DFT results

Ca2PdPtH6 in No. 225 by r2SCAN -> density of states at the Fermi energy including spin-orbit interaction 0.14 per eV per atom
Tm3Cu4Sn4 in No. 12 by r2SCAN -> closest Cu–Sn contact distance 2.59 Å, closest Tm–Cu contact distance 3.01 Å, closest Tm–Sn contact distance 3.01 Å
C14H13NO5 in No. 2 by r²SCAN+rVV10 shifted to the HSE06 gap -> refractive index n at 35° from [010] (λ = 589 nm) 1.60, index of refraction at 589 nm for light polarized 44° from the c-axis 1.83, real part of the refractive index at 589 nm with the electric field 14° off the a axis 2.05
PuSn2F8 in No. 12 by r²SCAN+rVV10 -> cell volume per atom 16.1 Å^3/atom
V3PtC in No. 221 by r2SCAN -> closest V–C contact distance 1.98 Å, closest V–Pt contact distance 2.80 Å
MoCo8 in No. 139 by r2SCAN -> DOS at the Fermi level 0.98 per eV per atom
NiPtRhO6 in No. 163 by r²SCAN+U -> nickel 3d density of states at the Fermi energy per eV per nickel atom 0.11, platinum 5d density of states at the Fermi energy per eV per platinum atom 0.42, rhodium 4d density of states at the Fermi energy per eV per rhodium atom 0.72, oxygen 2p density of states at the Fermi energy per eV per oxygen atom 0.29
RaReF6 in No. 166 by r2SCAN -> magnetisation μ0M 0.28 T
Y2Ni2Si in C2/c by r2SCAN -> calculated band-gap energy 0.00 eV
BaGaSbS4 in No. 11 by r²SCAN+rVV10 -> energy separation between the two highest valence bands 0.02 eV
SrBiNpO6 in No. 163 by r2SCAN -> average Bader volume per Sr atom 18.3 Å3, average Bader volume per Bi atom 18.8 Å3, average Bader volume per Np atom 13.4 Å3, average Bader volume per O atom 16.5 Å3
La2N2S in No. 15 by r2SCAN -> elastic tensor component C46 -13.2 GPa
C4H6Cl4N2Te in No. 2 by r²SCAN+rVV10 -> cell volume per atom 15.5 Å^3/atom [lab value: volume 16.34 Å³/atom (123 K, diffraction)]
Nd2GeCl2 in P-3m1 by r²SCAN+rVV10 -> average Nd Bader charge 1.74 e, average Ge Bader charge -1.89 e, average Cl Bader charge -0.79 e
SnSi2Se6 in No. 15 by r²SCAN+rVV10 -> energy above the hull (EAH) 62 meV atom⁻¹, cohesive energy per atom 3.68 eV/atom, ρ 4.41 g/cm3, formation energy E_f calculated with spin–orbit coupling (SOC) -0.420 eV/atom
KFeBr3 in No. 62 by r²SCAN+U+rVV10 -> electron DOS effective mass 15 mₑ, effective conduction band density of states (300 K) 1.5e+21 cm^-3, energy difference from the first conduction band to the next with the same spin 0.00 eV, hole effective mass 3.6 mₑ, hole DOS effective mass 5.6 mₑ, valence-band effective DOS at room temperature 3.3e+20 cm^-3